{"compound": "trigonal Al6N5P", "space_group": "P3m1", "method": "GGA-PBEsol", "a-axis lattice constant [Å]": 3.204, "unit-cell edge length c [Å]": 15.86, "theoretical density [g/cm3]": 3.097, "average nearest-neighbor distance [Å]": 1.932, "distance from aluminum to the closest atom in its first coordination shell [Å]": 1.902, "longest Al bond length in the first coordination shell [Å]": 1.931}
{"compound": "tetragonal Mg12LuMn4Al12", "space_group": "I-42m", "method": "GGA-PBE", "a-axis lattice constant [Å]": 10.26, "unit-cell edge length c [Å]": 10.28}
{"compound": "orthorhombic GeF2", "space_group": "P2_12_12_1", "measured": "a = 4.682, b = 5.158, c = 8.312 Å (diffraction, on the paper's own axes), density 3.64 g/cm³ (orthorhombic, 298 K)", "method": "rev-vdW-DF2", "a-axis lattice constant [Å]": 4.610, "b [Å]": 5.194, "unit-cell edge length c [Å]": 7.965, "theoretical density [g/cm3]": 3.853, "average nearest-neighbor distance [Å]": 1.905}
{"compound": "monoclinic Mn3AgO6", "space_group": "Cc", "method": "PBE+U", "a-axis lattice constant [Å]": 8.769, "b [Å]": 5.233, "unit-cell edge length c [Å]": 12.10, "conventional unit cell angle β [degrees]": 95.80}
{"compound": "Hf2ZrMoN4", "space_group": "P3m1", "system": "at 2.5 GPa", "method": "GGA-PBEsol", "a-axis lattice constant [Å]": 3.030, "unit-cell edge length c [Å]": 11.34, "theoretical density [g/cm3]": 11.05, "average nearest-neighbor distance [Å]": 2.229, "distance from zirconium to the closest atom in its first coordination shell [Å]": 2.300, "longest Zr bond length in the first coordination shell [Å]": 2.319}
{"compound": "tetragonal HfNi2Si2", "space_group": "I4/mmm", "system": "+2.4% biaxial strain parallel to (001)", "method": "GGA-PBE", "a-axis lattice constant [Å]": 3.843, "unit-cell edge length c [Å]": 9.446, "theoretical density [g/cm3]": 8.381, "average nearest-neighbor distance [Å]": 2.406, "distance from silicon to the closest atom in its first coordination shell [Å]": 2.270, "longest Si bond length in the first coordination shell [Å]": 2.306}
{"compound": "monoclinic Ga4AlP3As2", "space_group": "Cm", "method": "GGA-PBEsol", "a-axis lattice constant [Å]": 12.97, "b [Å]": 3.912, "unit-cell edge length c [Å]": 9.582, "theoretical density [g/cm3]": 4.309, "average nearest-neighbor distance [Å]": 2.376, "conventional unit cell angle β [degrees]": 119.5}
{"compound": "tetragonal YPd2Si2", "space_group": "I4/mmm", "measured": "a = 4.128, c = 9.857 Å (powder, X-ray diffraction)", "method": "GGA-PBE", "a-axis lattice constant [Å]": 4.149, "unit-cell edge length c [Å]": 9.995, "theoretical density [g/cm3]": 6.908, "average nearest-neighbor distance [Å]": 2.550}
{"compound": "tetragonal InBSb2", "space_group": "P-4m2", "method": "r²SCAN", "a-axis lattice constant [Å]": 4.096, "unit-cell edge length c [Å]": 6.190, "theoretical density [g/cm3]": 5.903, "average nearest-neighbor distance [Å]": 2.486, "distance from boron to the closest atom in its first coordination shell [Å]": 2.394, "longest B bond length in the first coordination shell [Å]": 2.394}
{"compound": "orthorhombic CsCoGaF6", "space_group": "Imma", "method": "PBE+U", "a-axis lattice constant [Å]": 7.414, "b [Å]": 7.477, "unit-cell edge length c [Å]": 10.46}
{"compound": "orthorhombic TaNbO5", "space_group": "Pmm2", "method": "GGA-PBE", "a-axis lattice constant [Å]": 3.860, "b [Å]": 7.455, "unit-cell edge length c [Å]": 6.221, "theoretical density [g/cm3]": 6.565, "average nearest-neighbor distance [Å]": 1.940}
{"compound": "orthorhombic Hf2Cr3B6", "space_group": "Cmmm", "method": "GGA-PBE", "a-axis lattice constant [Å]": 7.394, "b [Å]": 8.849, "unit-cell edge length c [Å]": 3.381}
{"compound": "orthorhombic HfNb3N4", "space_group": "Imm2", "system": "+3% biaxial strain parallel to (100)", "method": "r²SCAN", "a-axis lattice constant [Å]": 2.953, "b [Å]": 11.43, "unit-cell edge length c [Å]": 5.368, "theoretical density [g/cm3]": 9.410, "average nearest-neighbor distance [Å]": 2.232, "distance from hafnium to the closest atom in its first coordination shell [Å]": 2.264}
{"compound": "rhombohedral Sr3CoIrO6", "space_group": "R-3c", "system": "+1.5% biaxial strain parallel to (0001)", "measured": "unstrained Sr3CoIrO6 (R-3c): a = 9.621, c = 11.154 Å (X-ray powder diffraction)", "method": "GGA-PBEsol", "a-axis lattice constant [Å]": 9.694, "unit-cell edge length c [Å]": 10.91, "theoretical density [g/cm3]": 6.845, "average nearest-neighbor distance [Å]": 2.156, "distance from oxygen to the closest atom in its first coordination shell [Å]": 2.026, "longest O bond length in the first coordination shell [Å]": 2.141}
{"compound": "monoclinic GeZrO4", "space_group": "P2_1/m", "method": "GGA-PBE", "a-axis lattice constant [Å]": 5.628, "b [Å]": 3.715, "unit-cell edge length c [Å]": 7.042, "theoretical density [g/cm3]": 5.260, "average nearest-neighbor distance [Å]": 1.857, "conventional unit cell angle β [degrees]": 102.3}
{"compound": "VW2NbS8", "space_group": "P3m1", "system": "+2.25% biaxial strain in the (0001) plane", "method": "PBE+D3(BJ)", "a-axis lattice constant [Å]": 3.259, "unit-cell edge length c [Å]": 23.69, "theoretical density [g/cm3]": 5.854, "average nearest-neighbor distance [Å]": 2.422, "distance from vanadium to the closest atom in its first coordination shell [Å]": 2.374, "longest V bond length in the first coordination shell [Å]": 2.380}